Simulation summary

Compound & Space group & System & Functional & Remark & Result & measured \\
\hline
Al$_{2}$C$_{4}$Hf$_{3}$Ti$_{3}$ & P$\bar{3}$m1, No. 164 & on the lattice of Ti3Nb3Al2C4 & rSCAN & - & density of states within about 0.4 eV of the Fermi level 0.250 states/eV per atom & - \\
TiGe & P4/nmm & - & r2SCAN & doubtful: it includes the strain energy of another functional's geometry & energy of formation -0.43 eV per atom & - \\
P$_{3}$Sb & Pm, No. 6 & - & PBEsol & - & density 4.447 g/cm³; mean distance to the nearest neighbour 2.362 Å; lattice constant a 4.004 Å; lattice constant b 3.686 Å; lattice constant c 5.476 Å; β of the conventional cell 97.34 ° & - \\
Sc3AlN4 & P4/mmm & - & r2SCAN & - & volume 10.7 Å³ per atom & - \\
CrMoSi$_{2}$ & P2$_{1}$, No. 4 & +0.8% biaxial strain in the (100) plane & CHGNet 0.3.0 (machine-learned potential) & - & volume 13.5 Å³ per atom & - \\
Ga5AlP5As & Cm & +1% biaxial strain in the (001) plane, other dimensions held & LDA & doubtful & mean electron mass 0.23 electron masses & - \\
alpha-LiH2N & I-4 & -1.5% biaxial strain in the (110) plane & PBEsol & without LO-TO splitting & top optical phonon 3400 cm⁻¹ & unstrained LiH2N (I-4): highest zone-centre phonon 3332 cm⁻¹ (asymmetric N-H stretch) \\
MoReS$_{4}$ & P$\bar{6}$m2, No. 187 & - & LDA & - & net moment 0.00 μB per atom & - \\